Crystal, Symmetry, Case, Theory, Remark, Result, experimental value
MoPt2-type VPt2, Immm, -, vdW-DF-cx, -, volume per atom 14.3 Å3/atom, volume = 14.39 Å³/atom (diffraction)
Mn2PBiS6, -, two-dimensional structure, DFT (LDA), doubtful, electron work function 5.33 eV, -